Simulation summary

ZnFeMn2C (space group P4/mmm) was studied in PBEsol+SOC, where its magnetic moment equals 1.2 μ_B/atom. NiSr3N2O (space group P4/mmm) was studied in DFT (r2SCAN) (remark: not the ground state), where its magnetic moment equals 0.3 μ_B/atom. TiMnO3 (space group R3c) (-2.4% biaxial strain in the (0001) plane) was studied in PBE0, where its magnetic moment equals 0.0 μ_B/atom. NbTiO4 (space group I-4m2) was studied in SCAN, where its magnetic moment equals 0.1 μ_B/atom. Within DFT (r2SCAN), CuNi3Co3 (space group Cm) is found to have a magnetic moment of 1.1 μ_B/atom. Within TASK, MoInF6 (space group Fm-3m) is found to have a magnetic moment of 0.4 μ_B/atom. Within WC, PuZn2 (space group P6/mmm) is found to have a magnetic moment of 1.8 μ_B/atom. Within DFT (PBEsol), Cr2Cu2Ca2TeS5 (space group Pm) is found to have a magnetic moment of 0.5 μ_B/atom. InPd3NiGd (space group R3m) was studied in MGGAC, where its magnetic moment equals 1.1 μ_B/atom. Pb2Fe5Ge (space group I4/mmm) was studied in DFT (r2SCAN), where its magnetic moment equals 1.6 μ_B/atom. Within DFT (r2SCAN), NiRbF6 (space group R-3m) is found to have a magnetic moment of 0.1 μ_B/atom. GeTiSe3 (space group R-3) (at 4.5 GPa) was studied in DFT (LDA), where its magnetic moment equals 0.0 μ_B/atom. V4SnCGe4 (space group I-4m2) was studied in DFT (PBEsol), where its magnetic moment equals 0.3 μ_B/atom. Within vdW-DF-cx, C6H23N3NiO7S (space group P-1) is found to have a magnetic moment of 0.0 μ_B/atom. Within WC, Mg2Ho (space group Fd-3m) is found to have a magnetic moment of 1.2 μ_B/atom. Hf2ZrVSe8 (space group C2/m) was studied in rev-vdW-DF2, where its magnetic moment equals 0.1 μ_B/atom. Within PBEsol+SOC, LiMn3C (space group Pm-3m) is found to have a magnetic moment of 1.2 μ_B/atom. In experiments on GaFeO3 (orthorhombic Pc2_1n, Pna21), the saturation moment per atom is 0.09 μB (ceramic, 5 K, vibrating sample magnetometry). Within LDA+U, GaFeO3 (space group P63/mmc) (spins up-up-down-down) is found to have a magnetic moment of 0.0 μ_B/atom. Within DFT (PBEsol), Nd2CN2O2 (space group P-3m1) is found to have a magnetic moment of 0.9 μ_B/atom. Within HSE03, BiNiPd6 (space group P4/mmm) (remark: doubtful: the run may have ended in a false, metastable or unconverged electronic or spin state) is found to have a magnetic moment of 0.3 μ_B/atom. Ga5AlFe10 (space group Immm) was studied in mBEEF, where its magnetic moment equals 1.5 μ_B/atom. NiMn2O8 (space group P-3) (spins parallel) was studied in PBEsol+SOC, where its magnetic moment equals 0.2 μ_B/atom. When AlFe3 (Fm-3m) is measured, the saturation moment per atom is 1.3 μB. AlFe3 (space group I4/mmm) (spins ferromagnetic) was studied in DFT (r2SCAN), where its magnetic moment equals 1.7 μ_B/atom. Co2MoCrTi4 (space group P4/mmm) was studied in DFT (PBEsol), where its magnetic moment equals 0.0 μ_B/atom.